With r2SCAN meta-GGA, we obtain for WO3 in Pm-3m an atomic volume of 14 Å³ per atom. Measurements on WO3 (P21/c) find a volume of 13.24 Å³/atom (diffraction).
With SevenNet-l3i5+D3(BJ) (machine-learned potential), we obtain for InSc₃N₄ in P2₁/m (+0.75% uniaxial strain along [100]) an atomic volume of 12 Å³ per atom.
Calculations on Hf3ZrN4 in I4/mmm (+2.4% biaxial strain in the (110) plane) with DFT (PBE) yield an atomic volume of 12 Å³ per atom.
Calculations on LiNb2O5 in Cmmm (+2.25% uniaxial strain along [010]) with MACE-MPA-0 (machine-learned potential) (remark: doubtful: it relaxed to a cell whose proportions differ from the given one's by over 8%) yield an atomic volume of 13 Å³ per atom.
With PET-OMat-S (machine-learned potential), we obtain for Ir₆ReV in P-6m2 (+1.5% biaxial strain in the (10-10) plane) an atomic volume of 15 Å³ per atom.
Calculations on Al₂InP₂As in P3m1 with TPSS yield an atomic volume of 23 Å³ per atom.
With PBE+D3(BJ), we obtain for Mo₃WSe₈ in Pmm2 an atomic volume of 20 Å³ per atom.
With rev-vdW-DF2, we obtain for GaSbBN3 in P3m1 an atomic volume of 14 Å³ per atom.
Calculations on Sn₃Ag₂ in P-3m1 with r2SCAN meta-GGA yield an atomic volume of 24 Å³ per atom.
With DFT (PBEsol), we obtain for niobium monocarbide in P6₃/mmc an atomic volume of 11 Å³ per atom. As measured, NbC (Fm-3m) has a volume of 11.16 Å³/atom (diffraction).
Calculations on SiGe in Cm with Tersoff (force field) yield an atomic volume of 21 Å³ per atom.
Calculations on GeSi₃ in Cm with DFT (PBEsol) yield an atomic volume of 21 Å³ per atom.